Computed values

Q: What does PBEsol give for monoclinic Ga$_{2}$In$_{2}$S$_{2}$TeSe in Pm, #6?
A: The longitudinal wave speed c$_{L}$ in a polycrystal is 3.229 km/s, the polycrystalline shear wave velocity is 1.949 km/s and the elastic-constant Debye temperature T$_{D}$ is 221.5 K.

Task: estimate the HSE06 result for TaSiP in P4/nmm (remark: doubtful: it includes the strain energy of another functional's geometry).
Answer: E$_{f}$ -0.7 eV per atom

Task: estimate the MS2 result for trigonal Pb$_{4}$Si$_{3}$C in P3m1, #156.
Answer: E$_{f}$ 0.9 eV per atom

Q: What does r2SCAN give for SnCdSeTe in P4mm?
A: The average volume per atom is 28 Å³ per atom.

Task: estimate the revM11 result for MgSe in Cmc21.
Answer: calculated energy gap 8.3 eV
As measured, MgSe (zinc blende, F-43m) has a band gap of 4.05 eV (300 K).

Task: estimate the PBEsol result for HfZrB2 in P4/mmm (on the lattice of HfZrC2).
Answer: electronic density of states near the Fermi level (within about 0.2 eV) 0.501 states/eV per atom and mean magnitude of the group velocity on the Fermi surface 7.008 10⁵ m/s

Q: What does MACE-MPA-0 (machine-learned potential) give for rhombohedral GaCuPdLa in R3m, #160?
A: The average volume per atom is 21 Å³ per atom.

Task: estimate the r2SCAN+SOC result for BiAgCs$_{2}$Cl$_{6}$ double perovskite.
Answer: average volume per atom 32 Å³ per atom
In the lab, it shows a volume of 31.43 Å³/atom (293 K, diffraction).

Q: What does PET-OMat-S (machine-learned potential) give for Sc3In2Al2N7 in R-3m (+1% biaxial strain in the (0001) plane)?
A: The min. optical phonon freq. at Γ (imag. as negative) is 70.43 cm⁻¹.

Task: estimate the r2SCAN result for MoAl in P4/nmm.
Answer: elastic constant C$_{13}$ 130.2 GPa, elastic constant C$_{33}$ 274.0 GPa, elastic constant C$_{44}$ 133.7 GPa, Hill-averaged Poisson ratio 0.247, longitudinal wave speed c$_{L}$ in a polycrystal 6.956 km/s and polycrystalline shear wave velocity 4.034 km/s

Q: What does PBEsol+SOC give for tetragonal Bi$_{2}$SmO$_{4}$Cl in P4/mmm, #123?
A: The net magnetic moment μ is 0.6 μB per atom.

Task: estimate the r2SCAN+SOC result for trigonal V$_{6}$CN$_{2}$ in P$\bar{3}$1m, #162.
Answer: electronic density of states near the Fermi level (within about 0.2 eV) 0.488 states/eV per atom

Q: What does HSE06 give for WPd3 in I4/mmm (+2% uniaxial strain along [110])?
A: The min. optical phonon freq. at Γ (imag. as negative) is 106.9 cm⁻¹.

Q: What does CHGNet 0.3.0 (machine-learned potential) give for rhombohedral MnNa$_{3}$H$_{6}$ in R$\bar{3}$, #148 (biaxial ε$_{∥}$ = -1.2%, (11$\bar{2}$0) plane) (remark: without LO-TO splitting)?
A: The maximum zone-center phonon frequency (no LO-TO splitting) is 2020 cm⁻¹.

Task: estimate the LDA result for epsilon-Fe$_{3}$N.
Answer: electronic density of states near the Fermi level (within about 0.2 eV) 0.777 states/eV per atom, spin polarisation in the vicinity of the Fermi level -38.69 % and maximum site-projected spin moment 1.994 μB
Measurements on Fe3N (P6322) find an ordered moment of 2.2 μB (powder, for Fe, 4.2 K, time-of-flight neutron diffraction).

Task: estimate the rVV10 result for rhombohedral MgCd$_{4}$Te$_{5}$ in R3m, #160 (remark: doubtful: it includes the strain energy of another functional's geometry).
Answer: E$_{f}$ -0.5 eV per atom

Q: What does r2SCAN give for ZnPb3S3Se in R3m (remark: doubtful: the cell's symmetry or starting geometry may have kept it from a lower structure)?
A: The average volume per atom is 24 Å³ per atom.

Q: What does HISS give for tetragonal NiMn$_{2}$Co in P4/mmm, #123 (keeping the CoPt$_{2}$Ni lattice)?
A: The calculated energy gap is 0.0 eV.

Q: What does r2SCAN give for YPt2Cu3 in Imm2?
A: The bulk resistivity at room temperature is 16 uOhm cm.

Task: estimate the PBEsol result for rhombohedral GaHf$_{2}$N in R3m, #160.
Answer: elastic-constant Debye temperature T$_{D}$ 397.0 K

Task: estimate the WC result for trigonal CdLiKO$_{2}$ in P3m1, #156 (remark: doubtful: it includes the strain energy of another functional's geometry).
Answer: E$_{f}$ -1.3 eV per atom

Q: What does PBEsol give for tetragonal GaInCu$_{2}$S$_{4}$ in I$\bar{4}$, #82 (+1.5% [110] uniaxial strain, lateral dimensions fixed)?
A: The E$_{strain}$ is 1.761 meV/atom and the applied uniaxial stress (σ > 0 for tension) is 1.915 GPa.

Q: What does HSE06 give for tetragonal AlRh$_{2}$Mo in P4/mmm, #123?
A: The min. optical phonon freq. at Γ (imag. as negative) is 145.5 cm⁻¹.

Task: estimate the r2SCAN+D3(BJ) result for trigonal SnZrHfSe$_{6}$ in P312, #149.
Answer: E$_{f}$ -1.1 eV per atom